tetragonal InAl2P2Sb in #119; CAM-B3LYP; calculated smallest direct gap: 4.532 eV
orthorhombic SrCa2SSe2 in #71, biaxially strained by -1.2% in the (001) plane; PET-MAD-S 1.6 (machine-learned potential); energy relative to the unstrained cell: 2.482 meV/atom; mean in-plane stress, positive in tension: -1.287 GPa
tetragonal Sr3STe2 in #139; HSE06; calculated smallest direct gap: 2.549 eV
GaPO4 in C2221; HSE06; calculated smallest direct gap: 6.612 eV [expt.: GaPO4 (P3121): band gap = 7.1 eV]
monoclinic CdInGaSe2Te2 in #5, pressure: 1 GPa; PET-MAD-S 1.6 (machine-learned potential); volume: 30.4 Å³ per atom
TaNb2Si2 in P4/mbm; MS2; energy of formation: -0.58 eV per atom
Sc4PdAg3 in P4/mmm; MACE-MPA-0 (machine-learned potential); shear modulus (Hill average): 30.86 GPa; Young's modulus (Hill average): 81.38 GPa; elastic constant C11: 102.0 GPa; elastic constant C12: 61.34 GPa; elastic constant C13: 60.05 GPa; elastic constant C33: 105.9 GPa
hexagonal RbScO2 in #194, uniaxial strain ∥ [1-100]: -2%; HSE06; calculated band gap: 4.99 eV
cubic LiTiRhPb in #216, pressure: 5 GPa; r2SCAN; volume: 15.5 Å³ per atom
tetragonal Pt8NiPd in #83, biaxially strained by -0.8% in the (001) plane; r2SCAN (remark: doubtful: the cells may be in different spin or electronic states, so their differences needn't come from the stated change); lattice constant c: 3.953 Å; shortest distance from Pt to its first shell of neighbours: 2.648 Å; longest distance from Pt to its first shell of neighbours: 2.834 Å; strain normal to the (001) plane: 1.285 %
triclinic MgPbSeS in #1; HISS (remark: without LO-TO splitting); top optical phonon: 369 cm⁻¹
orthorhombic Mo3Al2GaSb3 in #42; PBEsol; volume: 16.9 Å³ per atom